Computed values

Q: What does r2SCAN meta-GGA give for Ba3TiSn2O9 in P-3m1?
A: The a is 5.777 Å, the lattice parameter c is 7.077 Å, the ρ is 6.830 g/cm3, the nearest-neighbor distance averaged over all atoms is 2.190 Å and the mean separation ⟨d⟩ between barium and its 12 closest neighbors is 2.889 Å.

Q: What does HSE06 hybrid DFT give for Li3CaRu2Ga6 in R3m?
A: The DOS near EF (about ±0.4 eV) is 0.322 states/eV per atom and the Ca2RuGa3–Li2RuGa3 mixing energy (R-3m endmembers as reference) is 5.485 meV per atom.

Task: estimate the HSE06 hybrid DFT result for AuAl in P4/nmm.
Answer: DOS near EF (about ±0.4 eV) 0.248 states/eV per atom

Q: What does DFT (PBEsol) give for Sr2CaSe3 in P-3m1?
A: The calculated direct band gap is 2.668 eV.

Task: estimate the DFT (PBEsol) result for tricopper silicide (Cu3Si) in I4/mmm.
Answer: V/N 11.5 Å^3/atom

Task: estimate the PET-OMat-S (machine-learned potential) result for delafossite CuAlO2 in R-3m.
Answer: V/N 10.2 Å^3/atom
Experiment gives CuAlO2 (R-3m) a volume of 10.04 Å³/atom (diffraction).

Q: What does HSE06 hybrid DFT give for BaNiZnF6 in P312?
A: The formation enthalpy is -3.02 eV per atom.

Task: estimate the HSE06 hybrid DFT result for HfZrPd4 in Cmmm.
Answer: V/N 17.0 Å^3/atom

Task: estimate the DFT-LDA result for LuScGe2O7 in C2.
Answer: calculated direct band gap 4.007 eV

Q: What does rSCAN give for TaPtCuZn in F-43m (remark: doubtful: it includes the strain energy of another functional's geometry)?
A: The formation enthalpy is -0.34 eV per atom.

Task: estimate the DFT (PBEsol) result for PoGa2S4 in I4/m ((001) in-plane biaxial strain of +1.2%).
Answer: lowest zone-center optical phonon frequency (negative if imaginary) 91.53 cm⁻¹, ε∞ (isotropic average) 7.665, zero-frequency electronic refractive index (directional average) 2.769 and refractive index difference ne − no -0.372

Task: estimate the HSE06 hybrid DFT result for TiPdGe in P-62m.
Answer: DOS near EF (about ±0.2 eV) 0.233 states/eV per atom